Comparing methods with experiment: lattice constant c

GdAuSn (P63mc): expt.: 7.432 Å (polycrystal, 295 K, powder X-ray diffraction); 7.43 Å (powder X-ray diffraction) | calculated: DFT-PBEsol 7.386 Å
U2Co2In (P4/mbm): expt.: 3.431 Å (X-ray diffraction) | calculated: DFT-r2SCAN 3.249 Å; DFT-PBEsol 3.231 Å
K3TaO8 (I-42m): expt.: 7.893 Å (powder X-ray diffraction); 7.9 Å (K3CrO8 type) | calculated: DFT-r2SCAN 7.762 Å; DFT-PBEsol 7.787 Å
TbNi2Ge2 (I4/mmm): expt.: 9.782 Å (CeAl2Ga2 type) | calculated: DFT-PBEsol 9.666 Å
rocksaline MgWN2: expt.: 10.586 Å (laboratory powder XRD) | calculated: DFT-HSE06 10.54 Å; DFT-r2SCAN 10.56 Å
Ba3Cr2O8 (R-3m): expt.: 21.388 Å (diffraction) | calculated: DFT-r2SCAN 21.38 Å; DFT-PBEsol 21.21 Å; PBE0 21.3 Å; DFT (LDA) 21.02 Å; HSE06+D3 21.14 Å; B3LYP 21.5 Å; DFT-PBE 21.48 Å; DFT-HSE06 21.31 Å
kesterite Cu2ZnSnSe4 (I-4): expt.: 11.347 Å (tetragonal) | calculated: DFT-PBEsol 11.32 Å; DFT-r2SCAN 11.38 Å; DFT-PBE 11.53 Å
WS2 (P63/mmc): expt.: 12.343 Å (hexagonal 2H, powder, 300 K, X-ray PDF refinement) | calculated: PBE+D3(BJ) 12.13 Å
Mg3Au (P63/mmc): expt.: 8.46 Å (DO18); 8.44 Å (DO_18) | calculated: DFT-PBEsol 8.495 Å; DFT-PBE 8.529 Å; PBE+D3(BJ) 4.738 Å; DFT-r2SCAN 8.443 Å
trigonal SbI3: expt.: 20.93 Å (trigonal (red), AsI3 type, 298 K, X-ray powder diffraction); 20.9 Å (BiI3 type); 20.89 Å (BiI3 type) | calculated: DFT (LDA) 19.88 Å; DFT-PBEsol 20.66 Å; SCAN 21.25 Å; DFT-r2SCAN 21.49 Å; OFR2 20.79 Å; BEEF-vdW 22.39 Å; DFT-HSE06 22.57 Å; DFT-PBE 23.18 Å
Li2TiF6 (P-31m): expt.: 4.55 Å (Li2ZrF6 type, high-pressure phase) | calculated: DFT-r2SCAN 4.429 Å; DFT-PBEsol 4.429 Å
EuIr4B4 (P42/n): expt.: 3.977 Å (diffraction) | calculated: PBE+U 3.975 Å